## Mn0.75Cr0.25Au4 [No. 87], random mixed crystal
r2SCAN results
volume: 17.0 Å^3/atom

## ZrSnSe3S [No. 31]
r²SCAN+rVV10 results
volume: 25.8 Å^3/atom

## Ag(AsF6)F [No. 62]
r2SCAN results
volume: 14.6 Å^3/atom
expt.: volume 14.36 Å³/atom (diffraction)

## BaCoSn [No. 129]
r²SCAN+rVV10 results
volume: 28.0 Å^3/atom

## Ba2Sn0.5Zr0.5O4 [No. 139], random mixed crystal
r2SCAN results
volume: 16.7 Å^3/atom

## Ga0.25In0.75N [No. 186], random mixed crystal
r2SCAN results
volume: 14.4 Å^3/atom

## Cu3As0.75Fe0.25S4 [No. 121], random mixed crystal
r2SCAN results
volume: 18.0 Å^3/atom

## NdMg2Pd9 [No. 123]
r2SCAN results
volume: 16.2 Å^3/atom

## Zr0.75Y0.25B12 [No. 225], random mixed crystal
r2SCAN results
volume: 7.8 Å^3/atom

## La2MgNiO6 [No. 148]
r2SCAN results
volume: 11.4 Å^3/atom

## Nb1.333Ti3.667Te4 [No. 87], random mixed crystal
r2SCAN results
volume: 23.0 Å^3/atom

## BiPt2Se3 [No. 164]
r²SCAN+rVV10 results
volume: 22.0 Å^3/atom

## CuFe0.5Ga0.5S2 [No. 122], random mixed crystal
r2SCAN results
volume: 18.4 Å^3/atom

## Zr4Al3C6 [No. 194]
r2SCAN results
volume: 12.3 Å^3/atom

## LaBiOS2 [No. 129]
r²SCAN+rVV10 results
volume: 22.7 Å^3/atom

## SrZnAs0.5Sb0.5F [P4/nmm], random alloy
r2SCAN results
volume: 20.5 Å^3/atom